DFT results

## TaTi2Ni2Si3 [Pm]
PBEsol results
ΔH_f: -0.46 eV per atom

## Ag3Cu3Sn2 [Pm], biaxial ε_∥ = -0.75%, (001) plane
PBEsol results
maximum first-shell bond length around tin: 3.348 angstrom
ε_⊥ (normal to the (001) plane): 1.252 %

## FePdAgIn [F-43m], at 4 gigapascals
PBEsol results
total density of states (TDOS) at E_F: 0.713 states/eV per atom
avg. Fermi velocity v_F: 3.933 10⁵ m/s
DOS spin polarization near E_F: -55.07 %
highest spin moment of any atom: 3.029 μB

## CaAl2HfO6 [Imm2], at 8 gigapascals
PET-OMat-S (machine-learned potential) results
average volume per atom: 9.8 Å3/atom

## HfNbS4, sheet, +2% biaxial strain in its plane
PBE results
N(E) within ~0.2 eV of E_F: 0.494 states/eV per atom
energy relative to the unstrained structure: 7.946 meV per atom
average in-plane stress (tensile positive): 1.838 N/m

## SnMgSSe [Pmm2], in the PbMgSSe lattice
revPBE results
effective mass of electrons: 0.65 mₑ

## cubic GaSb, +1% uniaxial deformation along [111]
PBE results
remark: without LO-TO splitting
highest Γ-point phonon frequency: 211 1/cm
lab value: unstrained GaSb (zinc blende, F-43m): highest zone-centre phonon 225.6 cm⁻¹ (Raman scattering)

## SrPbNb2O6 [P4/mmm], +2% uniaxial deformation along [001]
PBE results
average volume per atom: 13.6 Å3/atom

## ScPb2NbO6 [Amm2]
PBEsol results
harmonic mean of the directional hole effective masses: 0.573 mₑ

## CdSnGe2O7 [C2], -2% uniaxial deformation along [100]
LAK results
effective mass of electrons: 0.28 mₑ

## ordered Ga0.5Al0.5P0.5Sb0.5 [Pmm2]
MACE-MPA-0 (machine-learned potential) results
shear modulus (VRH average): 33.34 GPa
polycrystalline Young's modulus (Hill): 85.56 GPa
ν_H: 0.283
empirical-model Hv: 5.035 GPa
polycrystalline longitudinal elastic wave velocity v_l: 5.139 km s⁻¹
aggregate shear-wave velocity V_S: 2.827 km s⁻¹

## Bi5SbTe9, 2D form
LDA results
ionization potential: 5.58 eV

## Ta2Nb4AsP5 [Cm], -0.5% uniaxial deformation along [001]
PBE results
average volume per atom: 16.2 Å3/atom

## La2FeAlO6 [Fm-3m], at 2.5 GPa
vdW-DF2 results
magnetic moment: 0.50 μB per atom

## ordered Al0.75Ga0.25Sb [P-43m], biaxial ε_∥ = +1%, (001) plane
PBEsol results
D_calc: 4.510 g/cm^3
⟨d_NN⟩: 2.668 angstrom
shortest Ga–X distance (X in the first shell): 2.665 angstrom
maximum first-shell bond length around gallium: 2.665 angstrom
ε_⊥ (normal to the (001) plane): -0.982 %

## ZrSnSe4, 2D form, uniaxially strained in-plane by +4.8%, normal to a shortest lattice vector, remaining dimensions unchanged
LDA results
N(E) within ~0.2 eV of E_F: 0.189 states/eV per atom
energy relative to the unstrained structure: 14.56 meV per atom
uniaxial stress as force per unit width (positive for tension): 2.424 N/m

## In2AsSb [Cc]
PET-OMat-S (machine-learned potential) results
ΔH_f: -0.15 eV per atom

## NbP [I4_1md]
CHGNet 0.3.0 (machine-learned potential) results
average volume per atom: 16.2 Å3/atom

## CuMnO2 [P-1], at 10 GPa
PBEsol results
average volume per atom: 10.3 Å3/atom
lab value: CuMnO2 (C2/m) at ambient pressure: volume 11.38 Å³/atom (diffraction)

## Ba2RuTaO6 [P4/mmm], biaxial ε_∥ = +2%, (001) plane
PBE results
average volume per atom: 14.1 Å3/atom

## KLaTi2O6 [I-42m], +1.6% (001) biaxial strain, out-of-plane dimension fixed
PBE results
⟨d_NN⟩: 2.122 angstrom
shortest O–X distance (X in the first shell): 1.984 angstrom
maximum first-shell bond length around oxygen: 2.009 angstrom

## ordered Ta0.5Nb0.5As0.5P0.5 [Imm2], uniaxial ε_[100] = +2%, ε_⊥ = 0
PW91 results
remark: doubtful
N(E) within ~0.2 eV of E_F: 0.155 states/eV per atom

## Zr2HfO6 [P-3m1], on the lattice of Zr2TiO6
r2SCAN results
⟨d_NN⟩: 2.147 angstrom
Hf-site bond length averaged over the 8 nearest neighbours: 2.158 angstrom

## antifluorite Mg2Sn [Fm-3m]
PBE results
remark: doubtful
N(E) within ~0.2 eV of E_F: 0.079 states/eV per atom

## Hf3Ta2NbC6 [C2/m], biaxial ε_∥ = -2%, (001) plane
PET-MAD-S 1.6 (machine-learned potential) results
average volume per atom: 11.4 Å3/atom

## ordered Sn0.5Ge2Si0.5N4 [Pm], -1.6% uniaxial deformation along [100]
PBEsol results
effective mass of electrons: 0.26 mₑ

## Ba2NiMoSe6 [Fm-3m]
PBEsol results
D_calc: 6.308 g/cm^3
⟨d_NN⟩: 2.631 angstrom
a: 9.834 angstrom
Se-site bond length averaged over the 2 nearest neighbours: 2.458 angstrom

## SnTe2 [P-3m1], on the lattice of PtTe2
PBE+D3(BJ) results
remark: without LO-TO splitting
highest Γ-point phonon frequency: 197 1/cm

## ordered SnS0.5Se0.5, 2D form, in the Ge2SSe lattice
PBE0@PBE results
remark: doubtful
conduction band minimum below the vacuum level: 2.70 eV

## CrPdOSe [Pm], +0.8% uniaxial strain along [001]
LDA results
magnetic moment: 0.00 μB per atom

## wurtzite CdSe [P63mc], -1.6% biaxial strain in the (0001) plane
HSE06@PBE results
calculated direct band gap: 1.418 eV
lab value: unstrained CdSe (P63mc): band gap 1.7 eV (300 K)

## CdO [P6_3/mmc]
optB88-vdW results
relative energy vs. the sphalerite-type polymorph: 319.7 meV per atom